Simulation summary

CoNi3Mn4 (Im-3m) by r2SCAN -> total magnetic moment per atom 2.37 μB/atom
NiIr2O6 (P42/mnm) by HSE06 -> total magnetic moment per atom 0.22 μB/atom
Cr3Rb2CsSe6 (Cm) by HSE06 -> total magnetic moment per atom 0.75 μB/atom
Pd2PrSi2 (I4/mmm) by PBEsol (remark: not the ground state) -> total magnetic moment per atom 0.41 μB/atom
Mn2Rb3Br7 (I4/mmm), (100) surface plane, t_film = 7.9 Å by HISS (remark: not the ground state) -> total magnetic moment per atom 0.83 μB/atom
AlPt2Co3 (P4/mmm), (110) surface plane, t_film = 7.6 Å by r²SCAN+rVV10 -> total magnetic moment per atom 1.00 μB/atom
Mn2TmGe2 (I4/mmm) by PBEsol -> total magnetic moment per atom 1.08 μB/atom
rubidium manganese tribromide (RbMnBr3) (P63/mmc) by WC (remark: not the ground state) -> total magnetic moment per atom 1.00 μB/atom
lead disulfide (PbS2), (010)-oriented film, around 10 angstroms thick, outermost lead swapped out for manganese by PBEsol+SOC -> total magnetic moment per atom 1.07 μB/atom
Mg2VI6 (C2/m) by r²SCAN+rVV10 -> total magnetic moment per atom 0.33 μB/atom
BaVRuO6 (P312), (11-20) surface, 7.7 Å film by PBEsol (remark: not the ground state) -> total magnetic moment per atom 0.11 μB/atom
CuUSb2 (P4/nmm), (100) surface plane, t_film = 8.6 Å by optB86b-vdW+SOC -> total magnetic moment per atom 0.44 μB/atom
cobalt(II) hexafluoroantimonate (CoSb2F12) (P-1) by LDA -> total magnetic moment per atom 0.20 μB/atom
BiGdO4 (P21/c) by PBEsol -> total magnetic moment per atom 1.17 μB/atom
AuPt2Fe (R-3m) by r2SCAN -> total magnetic moment per atom 0.94 μB/atom
double perovskite ReFeCa2O6 by HSE06 (remark: doubtful) -> total magnetic moment per atom 0.30 μB/atom [experiment: saturation moment per atom 0.312 μB (polycrystal, 4 K, extraction magnetometry at 30 T)]
cupric molybdate (CuMoO4) (Cmcm), (110) surface plane, t_film = 9.6 Å by rev-vdW-DF2 -> total magnetic moment per atom 0.15 μB/atom
LiTiSi2O6 (C2/c), (110) surface, 12.6 Å film by HSEsol -> total magnetic moment per atom 0.10 μB/atom
MoHfO4 (I41/amd) by r2SCAN -> total magnetic moment per atom 0.33 μB/atom
AuPd3Cr (C2/c), (110) surface plane, t_film = 8.6 Å by HSEsol (remark: not the ground state) -> total magnetic moment per atom 0.81 μB/atom
MnFe2Ni3 (Amm2), (110) surface, 3.7 Å film by r2SCAN -> total magnetic moment per atom 2.14 μB/atom
CrMo3Fe16Rh4 (P-43m) by r2SCAN (remark: doubtful) -> total magnetic moment per atom 1.76 μB/atom
MnCr2V (F-43m), (110) surface plane, t_film = 4.0 Å by rMS-RPBEl (remark: doubtful) -> total magnetic moment per atom 0.11 μB/atom
MoCo2Pt, (100) film, about 7 Å thick, with Ni for the outermost Co by TM -> total magnetic moment per atom 0.24 μB/atom
AlNi5 (Pmmn) by TM -> total magnetic moment per atom 0.25 μB/atom
lead ferrotantalate (Pb2FeTaO6) (I4/m) by r²SCAN+rVV10 (remark: not the ground state) -> total magnetic moment per atom 0.50 μB/atom
Ga3AlMn4Ir4Fe4 (P-43m) by HSE06 -> total magnetic moment per atom 1.95 μB/atom
Hf2FeLiO6 (R3) by HSE06 -> total magnetic moment per atom 0.50 μB/atom
Pt4Co (I4/m), (110) surface plane, t_film = 4.3 Å by PBEsol -> total magnetic moment per atom 0.68 μB/atom
FePrSi (P4/nmm) by r2SCAN (remark: doubtful: the cell isn't fully relaxed) -> total magnetic moment per atom 1.75 μB/atom
U2SbN2 (P-3m1), (11-20) surface plane, t_film = 5.7 Å by PBEsol -> total magnetic moment per atom 0.53 μB/atom
Cs2CuMnCl6 (I4/mmm), (100) surface, 10.8 Å film by r²SCAN+rVV10 -> total magnetic moment per atom 0.40 μB/atom